* ScHf3 (P63/mmc), (0001) surface, 10.1 Å film: PW91 mean density of states in a window of roughly ±0.2 eV centred on EF 1.317 states/eV per atom
* HfZrO4 (I4_1/a), neutral missing O atom, 24-atom cell, μi = μi(pure element): DFT (LDA) defect formation enthalpy ΔHf 6.7 eV
* H4NF (P63mc), (10-10) surface, 7.5 Å film: r²SCAN+D3(BJ) E_vac − E_VBM 7.1 eV
* (110) chalcopyrite CdGeAs2 surface, 8.6 Å thick: DFT-PBE surface energy per unit area 0.5 J/m²
* AgLiTcCl6 (R3): DFT-r2SCAN (remark: doubtful) mean density of states in a window of roughly ±0.4 eV centred on EF 0.811 states/eV per atom
* Ga4Al4P7As (P3m1), Ge at the P position (site 3 of 7), 14.3% Ge substitution: WC calculated HOMO-LUMO energy gap ΔEHL 0.000 eV
* CdSnAs2 (R-3m): WC mean density of states in a window of roughly ±0.2 eV centred on EF 0.544 states/eV per atom, Fermi-surface average of vF 7.920 10⁵ m/s
* Ba2IrO4 (I4/mmm): DFT (LDA) lattice constant a 3.945 angstrom, cell parameter along the c axis 13.06 angstrom [lab value: a = 4.03, c = 13.333 Å (K2NiF4-type layered perovskite, tetragonal)]
* 6R-PbI2, 2D sheet, 1-layer slab: DFT (LDA) calculated bandgap 2.4 eV [lab value: PbI2 (P63mc): optical gap 2.58 eV (nanostructure, 3 layers, 3 nm, 4 K, exciton photoluminescence peak wavelength)]
* B2NAs (Pm): DFT-PBEsol mean density of states in a window of roughly ±0.4 eV centred on EF 0.139 states/eV per atom
* (11-20) Al2PAs surface (R3m), 5.9 Å thick: DFT-r2SCAN (remark: doubtful: it includes the strain energy of another functional's geometry) surface energy per unit area 1.0 J/m²
* CrMnSb2 (Pnnm): DFT-r2SCAN mean density of states in a window of roughly ±0.4 eV centred on EF 0.415 states/eV per atom, largest local spin magnetic moment μ_spin 3.554 Bohr magnetons